* BaSr3Ni4Si4 (I4mm): rev-vdW-DF2 volume per atom 23.7 Å³/atom
* V3Se (Pm-3n): DFT (r2SCAN) (remark: without LO-TO splitting) highest Γ-point phonon frequency 321 1/cm
* wurtzite BeO (P6_3mc), +1% uniaxial strain parallel to [1-100]: evGW0@r²SCAN calculated band gap 11.12 eV; vs lab value: unstrained BeO (P63mc): band gap = 10.59 eV (ground-state structure, not zinc-blende; at Γ)
* LiBaBi (P4/nmm): SevenNet-l3i5 (machine-learned potential) isotropic shear modulus μ (Hill approximation) 10.57 GPa, VRH-averaged elastic modulus E 28.14 GPa, elastic modulus C11 44.21 GPa, elastic modulus C12 27.40 GPa, elastic modulus C13 22.41 GPa, elastic modulus C33 28.79 GPa
* ordered Cs0.75Li0.25Br (Pm-3m): DFT-PBEsol Debye temperature Θ_D from the average sound velocity 126.3 K
* Pb5SnS5Se (P3m1), (0001) plane strained biaxially by +2.4%: DFT (r2SCAN) (remark: without LO-TO splitting) highest Γ-point phonon frequency 226 1/cm
* CdAl3N (Pm-3m): hybrid DFT (HSE06) volume per atom 14.2 Å³/atom
* Ag2HgSiS2Te2 (Fmm2): hybrid DFT (HSE06) volume per atom 27.5 Å³/atom
* HfTi2Pt9 (P-3m1): MACE-MPA-0 (machine-learned potential) bulk modulus 249 GPa
* HgZn3S4 (Cm), at 2 GPa: hybrid DFT (HSE06) (remark: without LO-TO splitting) highest Γ-point phonon frequency 341 1/cm
* SrCuNiZn2 (Cmcm), fixed SrNiAuZn2 cell: DFT-PBEsol minimum optical phonon frequency ω_min at the Γ point (imaginary modes negative) 45.58 1/cm
* CsK2Au3Br6 (C2/m): r²SCAN+SOC ΔE_f -1.10 eV per atom
* PtAg3 (C2/m): EAM (force field) minimum optical phonon frequency ω_min at the Γ point (imaginary modes negative) 71.37 1/cm
* K2NaH2F (Cm), +1.2% biaxial strain in the (001) plane: DFT (r2SCAN) unit-cell parameter a 19.60 angstrom, b-axis lattice constant 3.769 angstrom, lattice constant c 6.480 angstrom, calculated density 1.802 g/cm³, avg. NN distance r_NN 2.551 angstrom, shortest K–neighbor distance in the first coordination shell 2.585 angstrom
* CoNiGeSi3 (R3m): DFT (r2SCAN) volume per atom 13.2 Å³/atom
* InGa2Sn (Fm-3m): DFT (r2SCAN) unit-cell parameter a 7.141 angstrom, calculated density 6.803 g/cm³, avg. NN distance r_NN 3.092 angstrom
* CaMo2O5 (P2_1/m), (100) plane strained biaxially by -1.5%: DFT (r2SCAN) near-Fermi-level density of states (DOS, window half-width ≈ 0.4 eV) 0.394 states/eV per atom, ΔE vs. the undeformed cell 4.830 meV/atom, mean in-plane stress σ_∥ (positive = tensile) -4.065 GPa
* L10 CoPt: DFT (r2SCAN) volume per atom 13.3 Å³/atom; vs lab value: volume = 13.34 Å³/atom (diffraction)
* NiZn4Cu2 (I4/mmm), fixed NiAu4Cu2 cell: DFT-PBEsol near-Fermi-level density of states (DOS, window half-width ≈ 0.2 eV) 0.360 states/eV per atom, largest on-site spin moment 0.000 Bohr magnetons
* BaNbNO2 (P4mm), fixed SrNbNO2 cell: optB86b-vdW calculated minimum direct energy gap 2.009 eV
* CaLa2Zn3 (P4/mmm): DFT-PBEsol volume per atom 24.7 Å³/atom
* AuCuSi (F-43m): r²SCAN+D3(BJ) near-Fermi-level density of states (DOS, window half-width ≈ 0.2 eV) 0.343 states/eV per atom, mean magnitude of the group velocity on the Fermi surface 11.70 10⁵ m/s
* HgF2 (Pnma): DFT-PBEsol ΔE_f -1.39 eV per atom; vs lab value: HgF2 (cubic, Fm-3m): formation enthalpy = -422.6 kJ/mol, or -1.46 eV/atom (298 K)
* BeHg3TeS3 (R3m): GW (G₀W₀@r²SCAN) calculated minimum direct energy gap 1.274 eV